Simulation summary

With DFT (PBEsol), we obtain for TiHf4 [R-3m] (remark: doubtful) a lattice constant c of 14.94 Å.

With r2SCAN meta-GGA, we obtain for Sc2TiIn3 [P4/mmm] (remark: doubtful: two programs disagree under PBEsol) a lattice constant c of 13.10 Å.

With r2SCAN meta-GGA, we obtain for SrPdP [I41md] (-1.5% uniaxial strain parallel to [100]) a lattice constant c of 14.49 Å, a density of 5.782 g/cm³, a mean distance to the nearest neighbour of 2.675 Å, a shortest distance from Sr to its first shell of neighbours of 3.182 Å, a longest distance from Sr to its first shell of neighbours of 3.231 Å and a mean transverse strain of 0.422 %.

With r2SCAN meta-GGA, we obtain for ScGaN2 [R-3m] (+0.8% uniaxial strain parallel to [11-20]) a lattice constant c of 14.86 Å, a density of 5.655 g/cm³, a mean distance to the nearest neighbour of 2.153 Å, a shortest distance from Ga to its first shell of neighbours of 2.134 Å, a longest distance from Ga to its first shell of neighbours of 2.171 Å and a mean transverse strain of -0.220 %.

Calculations on SrNi2Si2N [I4/mmm] (+3% uniaxial strain parallel to [100]) with r2SCAN meta-GGA yield a lattice constant c of 11.73 Å, a density of 5.203 g/cm³, a mean distance to the nearest neighbour of 2.073 Å, a shortest distance from N to its first shell of neighbours of 1.726 Å, a longest distance from N to its first shell of neighbours of 1.726 Å and a mean transverse strain of -0.821 %.

With HSE06+D3, we obtain for GaBNAs [P-6m2] (0.5 GPa) (remark: doubtful: two programs disagree under rev-vdW-DF2) a lattice constant c of 7.037 Å.

Calculations on TaSiC2 [R3m] with r2SCAN meta-GGA (remark: doubtful) yield a lattice constant c of 16.59 Å.

With r2SCAN meta-GGA, we obtain for Ir2CuZn [P4mm] (-1.5% uniaxial strain parallel to [100]) a lattice constant c of 7.354 Å, a density of 15.92 g/cm³, a mean distance to the nearest neighbour of 2.622 Å, a shortest distance from Cu to its first shell of neighbours of 2.593 Å, a longest distance from Cu to its first shell of neighbours of 2.718 Å and a mean transverse strain of 0.595 %.

With r2SCAN meta-GGA, we obtain for CsRbSeF6 [P3m1] (remark: doubtful: two programs disagree under PBEsol) a lattice constant c of 4.776 Å.

With r2SCAN meta-GGA, we obtain for Cd2STe [P-4m2] (+3.6% uniaxial strain parallel to [100]) a lattice constant c of 6.002 Å, a density of 5.265 g/cm³, a mean distance to the nearest neighbour of 2.652 Å, a shortest distance from Te to its first shell of neighbours of 2.806 Å, a longest distance from Te to its first shell of neighbours of 2.815 Å and a mean transverse strain of -1.333 %.

With r2SCAN meta-GGA, we obtain for BaCdAg2Zn [F222] (remark: doubtful: two programs disagree under PBEsol) a lattice constant c of 11.62 Å.

Calculations on Rb3TlCl4 [I4/mmm] ((100) biaxial strain, ε = -3%) with r2SCAN meta-GGA yield a lattice constant c of 12.73 Å, a density of 3.731 g/cm³, a mean distance to the nearest neighbour of 3.169 Å, a shortest distance from Tl to its first shell of neighbours of 3.146 Å, a longest distance from Tl to its first shell of neighbours of 3.309 Å and a strain normal to the (100) plane of 0.855 %.

With r2SCAN meta-GGA, we obtain for Ga2SiSe [I-42d] ((100) biaxial strain, ε = +0.5%) a lattice constant c of 11.54 Å, a density of 4.398 g/cm³, a mean distance to the nearest neighbour of 2.431 Å, a shortest distance from Si to its first shell of neighbours of 2.388 Å, a longest distance from Si to its first shell of neighbours of 2.388 Å and a strain normal to the (100) plane of -0.479 %.

As measured, unstrained AgAlS2 (chalcopyrite, I-42d) has a density of 3.94 g/cm³. As measured, unstrained AgAlS2 (P3m1) has a = 3.5, c = 6.84 Å (diffraction). With HSE06 hybrid DFT, we obtain for silver aluminium sulfide [P3m1] ((10-10) biaxial strain, ε = -1%) a lattice constant c of 6.789 Å, a density of 4.546 g/cm³, a mean distance to the nearest neighbour of 2.397 Å, a shortest distance from S to its first shell of neighbours of 2.366 Å, a longest distance from S to its first shell of neighbours of 2.715 Å and a strain normal to the (10-10) plane of 0.813 %.

With r2SCAN meta-GGA, we obtain for Na2ZnO2 [R-3m] (remark: doubtful: two programs disagree under PBEsol) a lattice constant c of 23.46 Å.

Calculations on BaScSiF [P4/nmm] (+0.75% biaxial strain in the (100) plane) with HSE06 hybrid DFT yield a lattice constant c of 9.444 Å, a density of 3.737 g/cm³, a mean distance to the nearest neighbour of 2.696 Å, a shortest distance from Ba to its first shell of neighbours of 2.689 Å, a longest distance from Ba to its first shell of neighbours of 2.709 Å and a strain normal to the (100) plane of -0.408 %.

With r2SCAN meta-GGA, we obtain for SrBi2Sc2O7 [R32] (remark: doubtful: two programs disagree under PBEsol) a lattice constant c of 23.66 Å.

Calculations on Zn3S2Se [I-4m2] ((100) biaxial strain, ε = -1.5%) with r2SCAN meta-GGA yield a lattice constant c of 16.20 Å, a density of 4.649 g/cm³, a mean distance to the nearest neighbour of 2.342 Å, a shortest distance from Se to its first shell of neighbours of 2.413 Å, a longest distance from Se to its first shell of neighbours of 2.420 Å and a strain normal to the (100) plane of 1.178 %.

As measured, unstrained Nb2GaC (P63/mmc) has a = 3.13, c = 13.56 Å (powder) and a density of 7.73 g/cm³ (theoretical density from lattice parameters). With r2SCAN meta-GGA, we obtain for MAX-phase niobium gallium carbide ((10-10) biaxial strain, ε = +0.8%) a lattice constant c of 13.66 Å, a density of 7.615 g/cm³, a mean distance to the nearest neighbour of 2.346 Å, a shortest distance from Nb to its first shell of neighbours of 2.181 Å, a longest distance from Nb to its first shell of neighbours of 2.194 Å and a strain normal to the (10-10) plane of -0.613 %.

Experiment gives V2O5 (Pmmn) a = 11.51, c = 4.37 Å (single crystal, on the paper's own axes). Calculations on alpha-vanadium(V) oxide ((001) biaxial strain, ε = +1%) with r2SCAN meta-GGA (remark: doubtful: two programs disagree under PBEsol) yield a lattice constant c of 4.280 Å and a shortest distance from O to its first shell of neighbours of 1.574 Å.

Calculations on FeCo2AlC [P4/mmm] ((100) biaxial strain, ε = -2%) with r2SCAN meta-GGA yield a lattice constant c of 3.650 Å, a density of 6.908 g/cm³, a mean distance to the nearest neighbour of 1.997 Å, a shortest distance from Co to its first shell of neighbours of 1.842 Å, a longest distance from Co to its first shell of neighbours of 1.901 Å and a strain normal to the (100) plane of 1.137 %.

Experiment gives unstrained CeCoGe3 (BaNiSn3 type, I4mm) c = 9.835 Å. Calculations on CeCoGe3 [I4mm] (+1% uniaxial strain parallel to [100]) with r2SCAN meta-GGA yield a lattice constant c of 9.665 Å, a density of 7.736 g/cm³, a mean distance to the nearest neighbour of 2.456 Å, a shortest distance from Ce to its first shell of neighbours of 3.100 Å, a longest distance from Ce to its first shell of neighbours of 3.476 Å and a mean transverse strain of -0.258 %.

Calculations on zinc silicon nitride [R3m] ((10-10) biaxial strain, ε = -1%) with r²SCAN+D3(BJ) yield a lattice constant c of 15.34 Å, a density of 4.930 g/cm³, a mean distance to the nearest neighbour of 1.763 Å, a shortest distance from Si to its first shell of neighbours of 1.636 Å, a longest distance from Si to its first shell of neighbours of 1.636 Å and a strain normal to the (10-10) plane of 0.717 %.

With HSE06+D3, we obtain for tellurium disulfide [R-3m] (+3.6% uniaxial strain parallel to [11-20]) a lattice constant c of 18.27 Å, a density of 4.137 g/cm³, a mean distance to the nearest neighbour of 2.651 Å, a shortest distance from S to its first shell of neighbours of 2.651 Å, a longest distance from S to its first shell of neighbours of 2.672 Å and a mean transverse strain of -0.975 %.

With r2SCAN meta-GGA, we obtain for KLaCs2I6 [R3] (remark: doubtful: two programs disagree under PBEsol) a lattice constant c of 21.55 Å.

Calculations on SrMoF6 [I4/m] (-1% uniaxial strain parallel to [110]) with r2SCAN meta-GGA yield a lattice constant c of 8.744 Å, a density of 3.014 g/cm³ and a mean distance to the nearest neighbour of 2.008 Å.

Calculations on LaBi2O4Br [P4/mmm] (+0.8% uniaxial strain parallel to [100]) with r2SCAN meta-GGA yield a lattice constant c of 9.387 Å, a density of 7.813 g/cm³, a mean distance to the nearest neighbour of 2.443 Å, a shortest distance from Bi to its first shell of neighbours of 2.249 Å, a longest distance from Bi to its first shell of neighbours of 2.261 Å and a mean transverse strain of -0.259 %.

Calculations on TlCdRhCl6 [P312] ((10-10) biaxial strain, ε = +1%) with HSE06 hybrid DFT yield a lattice constant c of 7.178 Å, a density of 3.936 g/cm³, a mean distance to the nearest neighbour of 2.479 Å, a shortest distance from Tl to its first shell of neighbours of 3.255 Å, a longest distance from Tl to its first shell of neighbours of 3.291 Å and a strain normal to the (10-10) plane of -0.816 %.

Calculations on FrLi3S2 [P-3m1] (-2% biaxial strain in the (10-10) plane) with r2SCAN meta-GGA yield a lattice constant c of 6.442 Å, a density of 2.584 g/cm³, a mean distance to the nearest neighbour of 2.495 Å, a shortest distance from S to its first shell of neighbours of 2.224 Å and a longest distance from S to its first shell of neighbours of 2.226 Å.

Calculations on Ba3Hf2O7 [I4/mmm] ((100) biaxial strain, ε = -0.75%) with r2SCAN meta-GGA yield a lattice constant c of 21.65 Å, a density of 7.785 g/cm³, a mean distance to the nearest neighbour of 2.241 Å, a shortest distance from Ba to its first shell of neighbours of 2.619 Å, a longest distance from Ba to its first shell of neighbours of 2.950 Å and a strain normal to the (100) plane of 0.394 %.

Calculations on Ba2LaTaO6 [R-3] (+1.2% biaxial strain in the (10-10) plane) with HSE06 hybrid DFT yield a lattice constant c of 14.97 Å, a density of 7.053 g/cm³, a mean distance to the nearest neighbour of 2.184 Å, a shortest distance from Ba to its first shell of neighbours of 2.720 Å, a longest distance from Ba to its first shell of neighbours of 2.796 Å and a strain normal to the (10-10) plane of -1.417 %.

With rVV10, we obtain for H2SeCl [P1] a lattice constant c of 7.146 Å, a density of 2.527 g/cm³, a mean distance to the nearest neighbour of 1.412 Å, a shortest distance from Cl to its first shell of neighbours of 1.329 Å and a longest distance from Cl to its first shell of neighbours of 1.329 Å.